Simulation summary

At the mBEEF level, the YPd2Sn(10-10) surface [#194] (d_slab = 3.9 Å) shows a vacuum work function of 3.67 eV.
According to r2SCAN+rVV10, a neutral native In interstitial (In_i) in Ir3In7 [#229] (40-atom host supercell) (remark: doubtful) has a total magnetic moment per cell of 0.500 μ_B and a highest spin moment of any atom of 0.060 μ_B.
At the HSEsol level, the Sc4PdIn3(110) surface [#123] (d_slab = 11.6 Å) shows a calculated band gap of 0.00 eV.
At the MACE-MPA-0 (machine-learned potential) level, cuprite (Cu2O) shows an atomic volume of 13.2 A^3/atom. Experiment gives Cu2O (Pn-3m) a volume of 12.97 Å³/atom (diffraction).
At the r2SCAN+D3(BJ) level, the (110) surface of Zr2Al3 [P4/m] (18.7 Å film) (remark: doubtful: it includes the strain energy of another functional's geometry) shows a γ_surf of 2.48 J/m^2.
According to SCAN+rVV10, the PtAu3(11-20) surface [#187] (d_slab = 8.4 Å) has a vacuum work function of 5.23 eV.
According to HISS, the Na4OI2(100) surface [#139] (d_slab = 4.6 Å) has a calculated band gap of 3.91 eV.
According to DFT-r2SCAN, monoclinic LaVO4 (remark: doubtful: it includes the strain energy of another functional's geometry) has a formation energy per atom of -3.32 eV atom⁻¹.